Simulation summary

AM05 run on NiCuIn in No. 38 finished: density of states within about 0.2 eV of the Fermi level = 0.435 states/eV per atom
DFT-r2SCAN run on La2PdSi3 in No. 25, biaxially strained by +2% in the (001) plane finished: density of states within about 0.2 eV of the Fermi level = 0.393 states/eV per atom, energy relative to the unstrained cell = 9.063 meV/atom, mean in-plane stress, positive in tension = 3.176 GPa
DFT-PBEsol run on AlRh in No. 141, in the AlCu lattice finished: density of states within about 0.2 eV of the Fermi level = 0.712 states/eV per atom, mean Fermi velocity = 4.124 10⁵ m/s, Drude plasma energy (mean over directions) = 5.618 eV, Drude plasma energy (in the basal plane) = 5.574 eV, Drude plasma energy (along c) = 5.704 eV, resistivity times mean free path, ρλ (mean over directions) = 8.344 10⁻¹⁶ Ω m²
DFT-r2SCAN run on V3Se2 in No. 139, in the V3S2 lattice finished: density of states within about 0.2 eV of the Fermi level = 0.599 states/eV per atom
mBEEF run on Zr2NiZn in No. 123 finished: density of states within about 0.2 eV of the Fermi level = 1.058 states/eV per atom, mean Fermi velocity = 2.572 10⁵ m/s
DFT-PBEsol run on α-Ti in P63/mmc finished: density of states within about 0.2 eV of the Fermi level = 1.128 states/eV per atom, mean Fermi velocity = 2.705 10⁵ m/s, Drude plasma energy (mean over directions) = 3.930 eV, Drude plasma energy (in the basal plane) = 3.892 eV, Drude plasma energy (along c) = 4.004 eV, resistivity times mean free path, ρλ (mean over directions) = 11.46 10⁻¹⁶ Ω m² [observed: plasma energy 2.52 eV (Drude fit by eye to infrared optical constants)]
DFT-HSE06 run on Ti2NbAl3 in No. 187 finished: density of states within about 0.2 eV of the Fermi level = 0.800 states/eV per atom
DFT-PBEsol run on HfVSi in No. 129 finished: density of states within about 0.2 eV of the Fermi level = 0.447 states/eV per atom, Drude plasma energy (mean over directions) = 3.750 eV, Drude plasma energy (in the basal plane) = 4.161 eV, Drude plasma energy (along c) = 2.750 eV, resistivity times mean free path, ρλ (mean over directions) = 16.10 10⁻¹⁶ Ω m², resistivity times mean free path, ρλ (in the basal plane) = 13.12 10⁻¹⁶ Ω m²
DFT (LDA) run on CaAgCuSi2 in No. 119, pressurized to 3 GPa finished: density of states within about 0.2 eV of the Fermi level = 0.263 states/eV per atom
DFT-PBEsol run on Ba2ZnAl7 in No. 115 (remark: doubtful) finished: density of states within about 0.2 eV of the Fermi level = 0.312 states/eV per atom
DFT-PBEsol run on Ir3Ga in No. 65 finished: density of states within about 0.2 eV of the Fermi level = 0.723 states/eV per atom, mean Fermi velocity = 4.893 10⁵ m/s, Drude plasma energy (mean over directions) = 6.679 eV, resistivity times mean free path, ρλ (mean over directions) = 7.322 10⁻¹⁶ Ω m²
DFT-HSE06 run on TiAuIn in No. 194 finished: density of states within about 0.2 eV of the Fermi level = 0.571 states/eV per atom, shear modulus (Hill average) = 47.82 GPa, Young's modulus (Hill average) = 127.5 GPa, elastic constant C11 = 220.0 GPa, elastic constant C12 = 122.1 GPa, elastic constant C13 = 65.01 GPa
DFT-PBEsol run on MoS3 (molybdenum(VI) sulfide) in No. 74 finished: density of states within about 0.2 eV of the Fermi level = 0.675 states/eV per atom
AM05 run on MgAl3 in No. 139, in the VAl3 lattice finished: density of states within about 0.2 eV of the Fermi level = 0.343 states/eV per atom, mean Fermi velocity = 12.73 10⁵ m/s
OFR2 run on Au2HgGeTe4 in I-42m, -0.5% uniaxial strain along [100] finished: density of states within about 0.2 eV of the Fermi level = 0.136 states/eV per atom
DFT-PBEsol run on Ta2VMoC4 in No. 160 finished: density of states within about 0.2 eV of the Fermi level = 0.423 states/eV per atom, shear modulus (Hill average) = 205.5 GPa, Young's modulus (Hill average) = 512.1 GPa, elastic constant C11 = 601.6 GPa, elastic constant C12 = 175.6 GPa, elastic constant C13 = 227.4 GPa
DFT-r2SCAN run on TiV2Ga3 in Cmmm finished: density of states within about 0.2 eV of the Fermi level = 0.484 states/eV per atom
SCAN run on Sr2AuCu in Fm-3m finished: density of states within about 0.2 eV of the Fermi level = 0.715 states/eV per atom, mean Fermi velocity = 6.100 10⁵ m/s
DFT-PBEsol run on Pd7In in No. 139 finished: density of states within about 0.2 eV of the Fermi level = 1.266 states/eV per atom, shear modulus (Hill average) = 52.22 GPa, Young's modulus (Hill average) = 143.4 GPa, elastic constant C11 = 223.3 GPa, elastic constant C12 = 176.3 GPa, elastic constant C13 = 168.2 GPa
DFT-HSE06 run on Hf5Cd in No. 123, [100] axis strained uniaxially by +1% finished: density of states within about 0.2 eV of the Fermi level = 0.827 states/eV per atom, energy relative to the unstrained cell = 1.135 meV/atom, uniaxial stress, positive in tension = 1.432 GPa
DFT-PBEsol run on Ca2MgRu2 in No. 71 finished: density of states within about 0.2 eV of the Fermi level = 0.354 states/eV per atom, shear modulus (Hill average) = 31.77 GPa, Young's modulus (Hill average) = 83.63 GPa, Poisson's ratio (Hill average) = 0.316, longitudinal speed of sound in a polycrystal = 4.976 km/s, transverse speed of sound in a polycrystal = 2.579 km/s
LDA+U+SOC run on ZrMo5 in No. 123 finished: density of states within about 0.2 eV of the Fermi level = 0.611 states/eV per atom
HISS run on La4Mg3Ga in No. 166, pressurized to 3 GPa finished: density of states within about 0.2 eV of the Fermi level = 0.839 states/eV per atom
DFT-HSE06 run on CaLi2InS4 in No. 121, in the CaAg2InS4 lattice finished: density of states within about 0.2 eV of the Fermi level = 0.718 states/eV per atom
TM run on B2 PdCu in No. 221 finished: density of states within about 0.2 eV of the Fermi level = 0.961 states/eV per atom, mean Fermi velocity = 3.131 10⁵ m/s
SOGGA run on Au2InSi3 in P-4m2 finished: density of states within about 0.2 eV of the Fermi level = 0.364 states/eV per atom
DFT (LDA) run on ordered Ba0.5Sr0.5Cu in No. 123, in the BaSrZn2 lattice finished: density of states within about 0.2 eV of the Fermi level = 0.762 states/eV per atom, mean Fermi velocity = 4.536 10⁵ m/s
HSEsol run on TaIrAl in No. 74 finished: density of states within about 0.2 eV of the Fermi level = 0.608 states/eV per atom
LDA (VWN) run on VCu3 in No. 221 finished: density of states within about 0.2 eV of the Fermi level = 0.735 states/eV per atom, mean Fermi velocity = 3.223 10⁵ m/s, spin polarisation near the Fermi level = -12.55 %, largest spin moment on one atom = 1.963 μB
DFT-PBEsol run on Ni2C in P-62m, on the lattice of Ni2B finished: density of states within about 0.2 eV of the Fermi level = 0.422 states/eV per atom
DFT-PBEsol run on ordered In0.5Ga0.5Sb0.5P0.5 in No. 129, in the InGaSbAs lattice (remark: doubtful) finished: density of states within about 0.2 eV of the Fermi level = 0.341 states/eV per atom
DFT-r2SCAN run on Sr2Cr3As2O2 in No. 119 finished: density of states within about 0.2 eV of the Fermi level = 0.351 states/eV per atom, spin polarisation near the Fermi level = 21.62 %, largest spin moment on one atom = 3.357 μB [observed: Sr2Cr3As2O2 (I4/mmm): ordered moment 3.1 μB (for Cr, 4 K, neutron powder diffraction)]